First-principles data

- L21 ScPd2Ga: DFT (r2SCAN) volume 15.9 Å^3/atom; vs experiment: volume = 15.97 Å³/atom (diffraction)
- Zr4AlAs in I4mm: DFT (r2SCAN) formation energy from the elements -0.67 eV/atom
- CaCo3(P2O7)2 in No. 14: r²SCAN+U bulk elastic modulus 102 GPa
- K2PdPt2Se4 in Fmmm: DFT (r2SCAN) net magnetization 0.00 Bohr magnetons per atom
- LaFe3Co2 in No. 191: DFT-PBE formation energy from the elements 0.02 eV/atom
- Tl2Hg2Se3S in P1: r²SCAN+rVV10 volume 29.1 Å^3/atom
- LiMn2HF4 in I41/amd: r²SCAN+U volume 13.4 Å^3/atom
- Rb2Ba2V3F12 in No. 148: r²SCAN+rVV10 (remark: the magnetic order is undecided) maximum on-site magnetic moment 2.05 μ_B, μ_0M 0.12 T, energy by which FM order is favored over the best competing order -190 meV per magnetic atom
- cesium chromium trichloride in No. 140: DFT (r2SCAN) theoretical band gap 0.00 eV
- UScAl4 in No. 216: DFT-PBE formation energy from the elements -0.22 eV/atom
- KAuPb in No. 194: hybrid DFT (HSE06) theoretical band gap 0.00 eV
- elpasolite Cs2NaScF6 in Fm-3m: r²SCAN0 theoretical minimum direct band gap 10.82 eV, crystallographic density D_x 4.38 g/cm^3, energy relative to the most stable decomposition products -34 meV atom⁻¹
- Rb4C12(CN2) in No. 10, element: C: PET-MAD, harmonic (on a structure that the potential relaxed and DFT didn't) lowest zone-center optical phonon frequency (MLIP, imaginary shown as negative) 28 cm-1, MLIP highest zone-center phonon frequency without the non-analytical correction 1977 cm-1, lowest phonon frequency at cell-doubling wavevectors from a machine-learning potential (negative if imaginary) -20 cm-1, frequency of the most unstable phonon mode with a machine-learned interatomic potential (negative, or 0 if all modes are stable) -20 cm-1, MLIP maximum phonon frequency 2003 cm-1
- K2PtTe2 in No. 71: hybrid DFT (HSE06) theoretical minimum direct band gap 2.18 eV
- Tl2MgS2 in No. 164: r²SCAN+rVV10 crystallographic density D_x 6.69 g/cm^3, cohesive energy per atom 3.44 eV/atom
- Ba3SnO5 in No. 140: HSEsol formation energy from the elements -2.42 eV/atom
- Li15Sn2Si in No. 191: DFT (r2SCAN) crystallographic density D_x 2.02 g/cm^3, energy relative to the most stable decomposition products 41 meV atom⁻¹, cohesive energy per atom 2.19 eV/atom, density of states at the Fermi level 0.12 per eV per atom
- Mn2(BF4)F3 in No. 5: hybrid DFT (HSE06) theoretical band gap 5.65 eV
- Sr2C6(CO3)I2 in Amm2: r²SCAN+rVV10 net magnetization 0.00 Bohr magnetons per atom
- IrSbTe in No. 198, NSP calculation: DFT-PBE formation energy from the elements -0.39 eV/atom
- Rb2HfS3 in No. 36: DFT-PBE theoretical minimum direct band gap 2.02 eV
- Na2NiMnF6 in No. 14: DFT-PBE volume 12.5 Å^3/atom
- Pb9C36ClF17 in No. 1: r²SCAN+rVV10 crystallographic density D_x 5.33 g/cm^3, energy relative to the most stable decomposition products 38 meV atom⁻¹, cohesive energy per atom 6.16 eV/atom, density of states at the Fermi level 0.00 per eV per atom
- MnAl2Te4 in No. 38: DFT (r2SCAN) formation energy from the elements -0.54 eV/atom